Computed values

| compound | space group | system | method | cell volume per atom [A^3/atom] | experiment |
|---|---|---|---|---|---|
| tetragonal CuLaOS | P4/nmm, #129 | +1% biaxial strain in the (110) plane | PET-OMat-S (machine-learned potential) | 17 | unstrained CuLaOS (P4/nmm): volume 17.00 Å³/atom (diffraction) |
| Mo2SSe3 | P-6m2 | - | PBE+D3(BJ) | 19 | - |
| monoclinic Ni₂GeSi | P2₁/m, #11 | - | PBE | 13 | - |
| monoclinic NiPtRu₂Ge₄ | Pm, #6 | +1% uniaxial strain along [100] | PBEsol | 15 | - |
| Rh | - | at 7.5 GPa | MEAM (force field) | 13 | Rh (Fm-3m) at ambient pressure: volume 13.75 Å³/atom (diffraction) |
| stishovite (SiO2) | P42/mnm | - | r2SCAN | 8 | volume 7.75 Å³/atom (diffraction) |
| clinopyroxene MgGeO3 | C2/c | +3% uniaxial strain along [001] | rigid-ion Morse (force field) | 12 | unstrained MgGeO3 (C2/c): volume 10.88 Å³/atom (293 K, diffraction) |
| hexagonal SnPtLu | P-62m, #189 | +3% biaxial strain in the (0001) plane | r2SCAN | 21 | - |
| monoclinic Mo₄Te₇S | Cm, #8 | +3% biaxial strain in the (001) plane | rev-vdW-DF2 | 26 | - |
| trigonal TiAl₄C₄ | P-3m1, #164 | +2% uniaxial strain along [1-100] | PET-OMat-S (machine-learned potential) | 11 | - |
| tetragonal GeBiInTe₄ | I-4m2, #119 | - | PBE | 33 | - |
| tetragonal NiNa₅SO₂ | P4/mmm, #123 | +2% biaxial strain in the (100) plane | PBEsol | 19 | unstrained NiNa5SO2 (P4/mmm): volume 18.99 Å³/atom (diffraction) |
| trigonal Mo₂W₂S₃Se₅ | P3m1, #156 | - | PBE+D3(BJ) | 19 | - |
| wurtzite BN | - | -1.2% uniaxial strain along [1-100] | PBE | 6 | unstrained BN (F-43m): volume 5.91 Å³/atom (diffraction) |
| trigonal SnSi₃C₄ | P3m1, #156 | +1.5% biaxial strain in the (0001) plane | GFN1-xTB (tight binding) | 12 | - |
| tetragonal IrNa₄O₄ | I4/m, #87 | at 10 GPa | PET-OMAD-S (machine-learned potential) | 12 | - |